compound; space group; case; theory; remark; result; experimental value
C40 niobium digermanide; -; W at the Nb position, 1 out of 9; LDA; -; density of states within about 0.4 eV of the Fermi level 0.359 states/eV per atom; -
CaZrV2O8; I-4m2; (100) surface, 7.0 Å film; HSE06; -; calculated smallest direct gap 4.478 eV; -
monoclinic BiTeO₃I; P2₁/c; neutral Te antisite on the I site, supercell of 24 atoms; HSE06+D3; -; "calculated widest gap near the Fermi level 1.511 eV; calculated gap between filled and empty levels 1.367 eV; net spin moment of the cell 1 μB; largest spin moment on one atom 0.597 μB"; -
monoclinic RbInBr₂; C2/c; -; HSE12s; -; calculated band gap 2.61 eV; -
tetragonal Ca₂ZnN₂; I4/mmm; (1 0 0) face, slab thickness = 5.3 Å; r2SCAN; -; work function 3.56 eV; -
tetragonal InGa₄Al₃P₈; P-42m; Ge at the P position (next to 1 Al, 2 Ga and 1 In), 1 out of 16; HSE06; doubtful: it includes the strain energy of another functional's geometry; substitution energy 2.09 eV; -
tetragonal Ni₅Zn₂As; I4/mmm; -; PBEsol; -; "density of states within about 0.2 eV of the Fermi level 0.780 states/eV per atom; shear modulus (Hill average) 67.41 GPa; Young's modulus (Hill average) 180.7 GPa; elastic constant C11 252.0 GPa; elastic constant C12 143.4 GPa; elastic constant C13 167.7 GPa"; -
β-bismuth tantalate; -; Mo at the Bi position (site 2 of 2), 1 out of 4; HSE06; doubtful; calculated widest gap near the Fermi level 2.218 eV; undoped BiTaO4 (P-1): band gap 3.06 eV (powder, UV-vis diffuse reflectance)